First-principles data

formula, space group, system, method, remark, shear sound speed (polycrystalline) [km s⁻¹], elastic Debye temperature θD [K], experimental value
hafnium germanate (HfGeO₄), Cmmm, -, DFT-PBEsol, -, 3.808, 569.5, -
ordered Sn₀.₅Si₀.₅C, P3m1, -, DFT-PBE, -, 4.740, 653.7, -
Al4P2AsSb, R3m, -, DFT-PBE, -, 3.491, 402.1, -
gallium monoarsenide (GaAs), -, -, PET-OMat-S (machine-learned potential), -, 2.758, 316.2, "transverse speed of sound 3.35 km/s (single crystal, 300 K, piezoelectrically active shear mode), Debye temperature 344 K (0 K)"
ZrNbN₂, P3̄m1, -, PET-OMAD-S (machine-learned potential), -, 4.045, 602.1, -
R8 elemental silicon, -, -, CHGNet 0.3.0 (machine-learned potential), -, 2.153, 272.0, "Si (Fd-3m): transverse speed of sound 5.35 km/s (298 K, isotropic average from elastic moduli); Si (phase not stated): Debye temperature 658 K (1 to 100 K, calorimetric)"
alpha-quartz SiO2, P3121, -, DFT-PBEsol, -, 3.561, 507.6, "transverse speed of sound 4.09 km/s (295 K, Voigt-Reuss-Hill average of measured elastic constants), Debye temperature 567 K (from elastic constants, from Voigt-Reuss-Hill speeds of measured elastic constants)"
VMn₂Al, P4₂/mmc, -, MACE-MPA-0 (machine-learned potential), -, 4.099, 585.8, -
Al₃PN₂, Cmc2₁, -, DFT-PBEsol, -, 5.153, 726.8, -
aluminium nitride (AlN), P6₃/mmc, NiAs-type starting geometry, rev-vdW-DF2, -, 6.758, 1085, "AlN (P63mc): Debye temperature 970 K (300 K); AlN (wurtzite, P63mc): transverse speed of sound 6333 m/s"
CsGeClI₂, Pmmm, -, DFT-PBE, -, 1.485, 144.7, -
CsHgSb, P6₃/mmc, -, DFT-PBE, doubtful: the smearing may have much effect on the result, 1.226, 116.9, -
B6N5P, R3, -, DFT-PBEsol, -, 9.360, 1615, -
WVO4, P2/m, -, DFT-PBE, -, 3.848, 577.4, -
Mg₅ZnS₆, Cmmm, -, DFT-PBE, -, 4.129, 523.1, -
ZrVMo₂, P2/m, -, DFT-r2SCAN, -, 2.375, 314.2, -
germanium-III, -, -, vdW-DF-cx, -, 2.943, 347.9, "Ge (cubic, Fd-3m): transverse speed of sound 3.207 km/s (0 K); Ge (diamond type, Fd-3m): Debye temperature 360 K"
rock-salt InN, Fm-3m, -, PBE+D3(BJ), -, 3.505, 496.0, InN (P63mc): Debye temperature 660 K (298 K)
ordered Si₀.₅Ge₀.₅, P6₃/mmc, -, DFT-PBE, -, 2.450, 308.9, -
HfNb₃N₄, C2/c, -, PET-OMat-S (machine-learned potential), -, 4.104, 609.8, -
TiCrN₂, Fd3̄m, -, PET-OMat-S (machine-learned potential), -, 4.375, 694.8, -
TaW, Cmmm, -, DFT-PBE, -, 2.067, 269.2, -
Cd₂BeS₂Se, Imm2, -, DFT-PBEsol, -, 2.277, 272.5, -
ordered InP₀.₅As₀.₅, P4̄m2, -, GFN1-xTB (tight binding), -, 1.836, 204.8, -